Calculations on InGa$_3$Al$_3$Sb$_7$ in R3m with DFT-HSE06 yield a computed widest gap in the density of states around E$_F$ of 0.763 eV and a computed E$_{LUMO}$ − E$_{HOMO}$ of 0.763 eV. With r2SCAN-L, we obtain for v$_{Ti}^{0}$ (site 2 of 2) in NaLaTi$_2$O$_6$ in R3 (40-atom simulation cell) (remark: doubtful: the cell isn't fully relaxed) a computed widest gap in the density of states around E$_F$ of 2.085 eV and a computed E$_{LUMO}$ − E$_{HOMO}$ of 0.000 eV. Calculations on I substituting for Se in stannite Cu2CdGeSe4 in I-42m (1 in 16) with DFT-HSE06 (remark: doubtful) yield a computed widest gap in the density of states around E$_F$ of 0.530 eV. When undoped Cu2CdGeSe4 (I-42m) is measured, the band gap is 1.29 eV (300 K). With evGW0@PBEsol, we obtain for Zn$_2$Ti$_3$O$_8$ in C2/m a computed widest gap in the density of states around E$_F$ of 4.795 eV and a computed E$_{LUMO}$ − E$_{HOMO}$ of 4.795 eV. Calculations on TiSi$_2$C$_3$ in Imm2 with LAK yield a computed widest gap in the density of states around E$_F$ of 1.546 eV and a computed E$_{LUMO}$ − E$_{HOMO}$ of 1.546 eV. Calculations on v$_{Th}^{0}$ in ThNAt in P4/nmm (24-atom simulation cell) with DSH yield a computed widest gap in the density of states around E$_F$ of 1.681 eV, a computed E$_{LUMO}$ − E$_{HOMO}$ of 0.000 eV, a total spin moment per cell of 4 μ_B and a largest local spin magnetic moment μ$_{spin}$ of 0.524 μ_B. With AM05, we obtain for H substituting for O (site 1 of 3) in Mg3V2O8 in Cmce (1 in 16) a computed widest gap in the density of states around E$_F$ of 3.075 eV and a computed E$_{LUMO}$ − E$_{HOMO}$ of 0.049 eV. When undoped Mg3V2O8 (Cmce) is measured, the optical gap is 3.85 eV (fundamental absorption boundary, optical absorption). With DFT-HSE06, we obtain for Co$_{Ga}$ in zinc-blende GaN (site fraction 1/16) a computed widest gap in the density of states around E$_F$ of 1.649 eV, a computed E$_{LUMO}$ − E$_{HOMO}$ of 1.117 eV, a total spin moment per cell of 4 μ_B and a largest local spin magnetic moment μ$_{spin}$ of 2.924 μ_B. Experiment gives undoped GaN (zincblende, F-43m) a band gap of 3.3 eV (0 K, direct). Calculations on Pb$_3$CdSn$_2$S$_6$ in P$\bar{1}$ with DFT-HSE06 yield a computed widest gap in the density of states around E$_F$ of 0.678 eV and a computed E$_{LUMO}$ − E$_{HOMO}$ of 0.678 eV. Calculations on v$_{O}^{0}$ in Ba$_2$AuO$_2$Cl in R$\bar{3}$m (42-atom simulation cell) with DFT-HSE06 yield a computed widest gap in the density of states around E$_F$ of 2.645 eV and a computed E$_{LUMO}$ − E$_{HOMO}$ of 2.645 eV. With r2SCAN+D3(BJ)-ATM, we obtain for N$_{i}^{0}$ in Ga$_5$AlN$_4$P$_2$ in R3 (24-atom simulation cell) a computed widest gap in the density of states around E$_F$ of 0.652 eV and a computed E$_{LUMO}$ − E$_{HOMO}$ of 0.652 eV. Calculations on P$_{S}$ (2-fold site) in PdGeS$_2$Se in C2/m (site fraction 1/12) with DD-r2SCANH yield a computed widest gap in the density of states around E$_F$ of 1.556 eV, a computed E$_{LUMO}$ − E$_{HOMO}$ of 1.556 eV, a total spin moment per cell of 1 μ_B and a largest local spin magnetic moment μ$_{spin}$ of 0.476 μ_B. Calculations on Au$_{Mo}$ in β-ZnMoO$_4$ (site fraction 1/4) with DFT-r2SCAN yield a computed widest gap in the density of states around E$_F$ of 1.611 eV and a computed E$_{LUMO}$ − E$_{HOMO}$ of 0.000 eV. Experiment gives undoped ZnMoO4 (P2/c) a band gap of 3.17 eV (powder, diffuse reflectance). With DFT-HSE06, we obtain for Zn$_8$S$_5$Se$_2$Te in P3m1 a computed widest gap in the density of states around E$_F$ of 1.175 eV and a computed E$_{LUMO}$ − E$_{HOMO}$ of 1.175 eV. With LAK, we obtain for CsKMg2Sb2 in P4mm a computed widest gap in the density of states around E$_F$ of 1.408 eV and a computed E$_{LUMO}$ − E$_{HOMO}$ of 1.408 eV. With DFT-r2SCAN, we obtain for v$_{Mn}^{0}$ in Mn$_2$Cr$_3$AlSe$_8$ in R$\bar{3}$m (28-atom simulation cell) a computed widest gap in the density of states around E$_F$ of 0.660 eV and a computed E$_{LUMO}$ − E$_{HOMO}$ of 0.000 eV.